Simulation summary

With PET-OMat-S (machine-learned potential), we obtain for CdZnSe2 (P63mc) (+3% biaxial strain in the (0001) plane, other dimensions held) a strain energy of 15.46 meV per atom and a mean in-plane stress (negative in compression) of 2.870 GPa.
Calculations on Cd4PbS5 (C2/m, #12) with DFT-r2SCAN yield a harmonic mean of the directional hole effective masses of 0.496 m₀.
With PBE+U, we obtain for Au4GdC4 (P42/nnm, #134) a highest spin magnetic moment among all atomic sites of 7.010 μ_B.
Calculations on Sc4GeO8 (C2/m, #12) with DFT-PBE (remark: doubtful) yield a harmonic mean of the directional hole effective masses of 6.830 m₀.
With DFT-PBE, we obtain for Ag (Fm-3m) a density of states N(E) averaged over approximately EF ± 0.2 eV of 0.270 states/eV per atom, an average Fermi velocity of 14.22 10⁵ m/s, a modulus of rigidity (Hill average) of 26.37 GPa, a polycrystalline Young's modulus (Hill) of 71.95 GPa, an elastic stiffness coefficient c11 of 103.2 GPa and an elastic stiffness coefficient c12 of 81.13 GPa. When it is measured, the shear modulus is 28 GPa (fcc), the Young's modulus is 82.7 GPa (293 K, isotropic aggregate), the C11 is 124 GPa (fcc, 298 K) and the C12 is 89.7 GPa (single crystal, 293 K, isothermal).
With rev-vdW-DF2, we obtain for SrBrI (P3m1) a theoretical electronic band gap of 3.87 eV. In the lab, SrBrI (Pnma) shows an optical gap of 5.7 eV (78 K).
Calculations on SnCdAg2 (P3m1, #156) with DFT-PBE yield a theoretical electronic band gap of 0.00 eV.
With PBE+D3(BJ), we obtain for ZnMgAsI (P3m1, #156) a heat of formation of -0.52 eV per atom.
Calculations on MoCr3O8 (P2/m) (-1.6% uniaxial strain along [001]) with PET-OMat-S (machine-learned potential) yield a strain energy of 0.883 meV per atom and a uniaxial stress (tension positive) of -1.734 GPa.
With MACE-MPA-0 (machine-learned potential), we obtain for Ti5HfN6 (P-1, #2) (remark: without LO-TO splitting) a highest-frequency Γ mode without LO–TO splitting of 617 cm^-1.
Calculations on Rb3Cr2F9 (P63/mmc) with DFT-r2SCAN yield a magnetization M of 0.00 Bohr magnetons per atom.
Calculations on In7Au4Sb (Amm2, #38) (-3% uniaxial deformation along [010]) with DFT-PBEsol (remark: doubtful) yield a density of states N(E) averaged over approximately EF ± 0.4 eV of 0.323 states/eV per atom.